DFT results

Ba<sub>2</sub>NH in R-3m, #166
functional: HSE
calculated smallest valence-to-conduction band separation at the same k-point: 2.25 eV
density ρ: 5.02 g cm⁻³
energy relative to competing phases: 6 meV per atom

Cs<sub>2</sub>LiInBi<sub>2</sub> in Ibam, #72
functional: HSE
calculated smallest valence-to-conduction band separation at the same k-point: 0.89 eV

Na<sub>2</sub>Pb<sub>2</sub>O<sub>3</sub> in C2/c, #15
functional: r²SCAN
calculated smallest valence-to-conduction band separation at the same k-point: 2.90 eV

PbGa<sub>2</sub>SiS<sub>6</sub> in P1, #1
functional: HSE
calculated smallest valence-to-conduction band separation at the same k-point: 3.37 eV

Na<sub>2</sub>CO<sub>3</sub> in Cc, #9
functional: GGA-PBEsol
calculated smallest valence-to-conduction band separation at the same k-point: 4.18 eV

TlAuSe in Cmcm, #63
functional: HSE
calculated smallest valence-to-conduction band separation at the same k-point: 1.02 eV

PbBrCl in P4/nmm, #129
functional: r²SCAN
calculated smallest valence-to-conduction band separation at the same k-point: 3.85 eV

Al<sub>2</sub>TeO<sub>6</sub> in P312, #149
functional: r2SCAN+rVV10
calculated smallest valence-to-conduction band separation at the same k-point: 3.27 eV

Cs2AgI5 in Pm
functional: HSE
calculated smallest valence-to-conduction band separation at the same k-point: 1.89 eV

SmSF in P4/nmm, #129
functional: HSE
remark: 4f levels left out
calculated smallest valence-to-conduction band separation at the same k-point: 2.06 eV
expt.: band gap = 2.53 eV (optical absorption edge)

KVMoO<sub>6</sub> in Pnma, #62
functional: HSE
calculated smallest valence-to-conduction band separation at the same k-point: 4.46 eV

tetragonal AgGaS<sub>2</sub>
functional: HSE
calculated smallest valence-to-conduction band separation at the same k-point: 2.23 eV
density ρ: 4.61 g cm⁻³
energy relative to competing phases: -90 meV per atom
expt.: band gap = 2.62 eV (298 K), density = 4.72 g/cm³ (chalcopyrite, X-ray)

Li<sub>2</sub>CaS<sub>2</sub> in P-3m1, #164
functional: HSE
calculated smallest valence-to-conduction band separation at the same k-point: 5.21 eV

Nb2O5 in C2
functional: HSE
calculated smallest valence-to-conduction band separation at the same k-point: 3.99 eV
expt.: Nb2O5 (orthorhombic, Pbam): band gap = 3.5 eV

tetradymite-type Sb<sub>2</sub>Te<sub>2</sub>Se in R-3m, #166
functional: HSE
calculated smallest valence-to-conduction band separation at the same k-point: 0.39 eV
expt.: band gap = 0.34 eV (296 K, optical transmission)

K<sub>3</sub>WO<sub>3</sub>(PO<sub>4</sub>) in P3m1, #156
functional: HSE
calculated smallest valence-to-conduction band separation at the same k-point: 5.00 eV